Calculated properties

r2SCAN0 gives Mo substituting for V (4-fold site) in MgV4O10 (space group P-1) (1 in 8) a calculated highest occupied to lowest unoccupied eigenvalue gap of 3.207 eV, a net spin magnetisation per cell of 5 μ_B and a maximum local spin moment of 1.579 μ_B. PET-OMat-S (machine-learned potential) predicts that Hf substituting for Ta (site 1 of 3) in Ta2S3 (space group P6322) (1 in 24) has a substitution energy E_sub of -0.9 eV. r²SCAN predicts that neutral S_Mo in a sheet of ordered W0.5Mo0.5S2 (24-atom supercell, referenced to the pure elements) has an E_f of 6.5 eV. evGW0@r2SCAN gives Rh2O3(II)-type Al2O3 a calculated largest eigenvalue gap in the neighborhood of the Fermi level of 8.958 eV and a calculated highest occupied to lowest unoccupied eigenvalue gap of 8.958 eV. When Al2O3 (R-3c) is measured, the band gap is 8.8 eV.